Calculated properties

## β-Si3N4 (P63/m), (0001) surface, 5.8 Å film
PBEsol results
surface energy σ: 2.80 J m⁻²
expt.: Si3N4 (phase not stated): mean surface energy = 1.8 J/m² (clean powder)

## NbSiAs (100) surface (P4/nmm), d_slab = 10.4 Å
LDA results
mean density of states in a window of roughly ±0.2 eV centred on EF: 0.423 states/eV per atom

## marcasite RuP2 (100) surface, d_slab = 10.2 Å
PBEsol results
work function φ: 4.99 eV

## ordered In0.75Ga0.25Se (Pm)
PBE+D3(BJ) results
hole conductivity effective mass (directional harmonic mean): 0.115 m0

## WZrC2 (P-6m2)
PBEsol results
average volume per atom: 11.5 Å³/atom

## TiZrHfN3 (010) surface (Imm2), d_slab = 8.9 Å
PBE results
remark: doubtful: it includes the strain energy of another functional's geometry
surface energy σ: 1.43 J m⁻²

## collapsed tetragonal Fe2CaAs2 (100) surface, d_slab = 5.9 Å
PBEsol results
remark: doubtful
work function φ: 4.09 eV
expt.: Fe2CaAs2 (122-type iron arsenide, I4/mmm): work function = 2.7 eV ((001) face, photoemission spectroscopy)

## Ga3PAs2 (10-10) surface (P6_3mc), d_slab = 3.4 Å
RPBE results
remark: doubtful: it includes the strain energy of another functional's geometry
surface energy σ: 0.33 J m⁻²

## SnO2 (0001) surface (P3_221), d_slab = 8.3 Å
SCAN results
ionization potential (IP): 7.73 eV
expt.: SnO2 (rutile, P42/mnm): ionisation energy = 8.5 eV

## Sb2Se2Te (R3m)
HSE06 results
remark: doubtful: the step to a band edge, which was taken from another method's bands, may not hold here
computed direct band gap: 0.255 eV

## NiCoFe2 (110) surface (Pmmm), d_slab = 6.2 Å
PET-OMat-S (machine-learned potential) results
surface energy σ: 2.13 J m⁻²

## Nb4Si3C (Pm-3m)
PBE results
ΔHf: -0.05 eV per atom

## alpha-quartz GeO2 (0001) surface, d_slab = 5.6 Å
LDA results
⟨dNN⟩: 1.694 Å
film thickness (nucleus to nucleus): 4.500 Å
minimum distance between any two atoms: 1.629 Å

## CoI2 (P-3m1)
rev-vdW-DF2 results
a-axis length: 3.848 Å
unit-cell edge length c: 6.247 Å
density: 6.483 g/cm^3
⟨dNN⟩: 2.652 Å
mean interlayer spacing ⟨d⟩: 6.247 Å
expt.: a = 3.96, c = 6.65 Å (CdI2 type), density = 5.68 g/cm³ (288 to 298 K)

## Mg3CdF8 (Cmmm)
PBEsol results
average volume per atom: 12.0 Å³/atom

## ordered Ta0.25Nb0.75C (Pm-3m), neutral Nb antisite on the Ta site, relative to the pure elements, supercell of 32 atoms
PBE results
remark: doubtful: it includes the strain energy of another functional's geometry
formation energy: 0.12 eV

## TiHf2NbC4 (C2/m), (010) surface, 7.9 Å film
PBEsol results
work function φ: 3.76 eV

## ordered Ga0.5Al0.5P (11-20) surface (P3m1), d_slab = 7.7 Å
optB88-vdW results
E_vac − E_CBM: 3.92 eV

## ordered PtGe0.5Si0.5 (Pmma)
r2SCAN results
computed energy gap: 0.00 eV

## LiAuI4 (P21/c)
PBE+D3(BJ) results
average volume per atom: 31.9 Å³/atom
expt.: volume = 33.09 Å³/atom (diffraction)

## NbSSe (P6_3mc), two-dimensional crystal, 1-layer
PBE+D3(BJ) results
⟨dNN⟩: 2.512 Å
geometric thickness (center to center of the outermost atoms): 3.243 Å
a-axis length: 3.374 Å

## HfAlN2F (11-20) surface (P-6m2), d_slab = 10.0 Å
PET-MAD-S 1.6 (machine-learned potential) results
surface energy σ: 1.28 J m⁻²

## AgInTe2 (I-42d), (110) surface, 4.5 Å film
PBE results
E_vac − E_CBM: 3.76 eV

## WIn3 (Fm-3m)
PBE results
remark: doubtful: the cell and its end members may not have kept one structure
alloy formation energy referenced to the Im-3m phases of tungsten and indium: 919.5 meV/atom